{"compound": "FePt3", "space_group": "Cmmm", "method": "DFT (PBEsol)", "lattice parameter a [Å]": 5.432, "lattice parameter b [Å]": 7.706, "c-axis length [Å]": 2.742, "density ρ [g/cm3]": 18.55, "average nearest-neighbour interatomic distance [Å]": 2.716, "minimum first-shell distance around Fe [Å]": 2.716, "observed": "FePt3 (isoferroplatinum, Pm-3m): density = 18.41 g/cm³ (calculated from X-ray cell)"}
{"compound": "AlCuAu2", "space_group": "I-4m2", "method": "DFT (PBEsol)", "E_f [eV per atom]": -0.29}
{"compound": "Bi7Cs3Se12", "space_group": "Cm", "system": "uniaxial strain ε = +1% along [100]", "method": "DFT (PBEsol)", "theoretical smallest valence-to-conduction band gap at the same k-point [eV]": 0.563}
{"compound": "Al2MnB6", "space_group": "R-3m", "method": "DFT (PBEsol)", "net spin moment [μB per atom]": 0.11}
{"compound": "PtTaSe4", "space_group": "C2/c", "method": "PBE+D3(BJ)", "electronic DOS in a window of about ±0.4 eV centered on the Fermi energy [states/eV per atom]": 0.502}
{"compound": "h-tungstic oxide", "space_group": "P6/mmm", "system": "uniaxial strain ε = -0.8% along [0001]", "method": "DFT (PBEsol)", "mean transverse strain ε_trans [%]": 0.056}
{"compound": "3C-aluminium nitride", "system": "+0.75% (111) biaxial strain", "method": "MEAM (force field)", "E_strained − E_unstrained [meV/atom]": 1.360, "mean in-plane stress (negative in compression) [GPa]": 2.758}
{"compound": "NiNaKF4", "space_group": "I4mm", "system": "uniaxial strain ε = -2% along [110]", "method": "DFT (PBEsol)", "net spin moment [μB per atom]": 0.29}
{"compound": "PdCo3Si8", "space_group": "Cmmm", "method": "BLYP", "remark": "doubtful: it includes the strain energy of another functional's geometry", "E_f [eV per atom]": -0.09}
{"compound": "SnGeS4", "space_group": "I-4", "method": "DFT (PBEsol)", "harmonic average of the effective mass of holes over crystal directions [m_0]": 0.549}
{"compound": "rhombohedral elemental antimony", "space_group": "R-3m", "system": "uniaxial strain ε = -1% along [11-20]", "method": "DFT (PBE)", "lowest zone-center optical phonon frequency (negative if imaginary) [cm⁻¹]": 108.2}
{"compound": "double perovskite OsCaBa2O6", "system": "pressure: 6 GPa", "method": "DFT-LDA", "net spin moment [μB per atom]": 0.07}
{"compound": "TiZrPbCaO6", "space_group": "Aem2", "method": "DFT (PBEsol)", "remark": "doubtful", "harmonic average of the effective mass of holes over crystal directions [m_0]": 2.925}
{"compound": "PdMnTe2Se2", "space_group": "P2/m", "method": "DFT (PBEsol)", "E_f [eV per atom]": -0.31}
{"compound": "TiGeO4", "space_group": "Cmmm", "system": "+0.5% biaxial strain in the (010) plane", "method": "HSEsol", "theoretical energy gap [eV]": 2.76}
{"compound": "PdPt3Ge2Si2", "space_group": "Pm", "system": "+2.4% biaxial strain in the (001) plane", "method": "DFT-LDA", "electronic DOS in a window of about ±0.2 eV centered on the Fermi energy [states/eV per atom]": 0.261}
{"compound": "ZrHfCo4Si4", "space_group": "C2/m", "system": "+1% (010) biaxial strain", "method": "DFT (PBEsol)", "mean atomic volume [Å³ per atom]": 13.2}
{"compound": "KCsClI", "space_group": "R3m", "method": "PET-MAD-S 1.6 (machine-learned potential)", "lowest zone-center optical phonon frequency (negative if imaginary) [cm⁻¹]": 55.78}
{"compound": "NiRuSi2", "space_group": "Pmc21", "method": "PET-OMat-S (machine-learned potential)", "remark": "without LO-TO splitting", "highest-frequency Γ mode without LO–TO splitting [cm⁻¹]": 432}
{"compound": "Al2NP", "space_group": "P3m1", "method": "DFT (PBEsol)", "remark": "doubtful: it includes the strain energy of another functional's geometry", "E_f [eV per atom]": -0.71}
{"compound": "ordered CuCl0.25I0.75", "space_group": "Cm", "system": "pressure: 0.5 GPa", "method": "PET-OMat-S+D3(BJ) (machine-learned potential)", "mean atomic volume [Å³ per atom]": 24.2}
{"compound": "Sn2ZnMgO6", "space_group": "R3", "system": "(0001)-plane biaxial strain: +1.5%, cell clamped out of plane", "method": "DFT (PBEsol)", "remark": "doubtful", "harmonic average of the effective mass of holes over crystal directions [m_0]": 1.978}
{"compound": "Cs6OCl4", "space_group": "R-3c", "system": "uniaxial strain ε = +1% along [0001]", "method": "DFT (PBEsol)", "mean atomic volume [Å³ per atom]": 37.5, "observed": "unstrained Cs6OCl4 (R-3c): volume = 38.18 Å³/atom (diffraction)"}
{"compound": "Pd4GeSi3", "space_group": "R3", "method": "PET-OMat-S (machine-learned potential)", "c11 [GPa]": 179.4, "c12 [GPa]": 112.2, "c13 [GPa]": 113.2, "c33 [GPa]": 147.7, "c44 [GPa]": 0.10}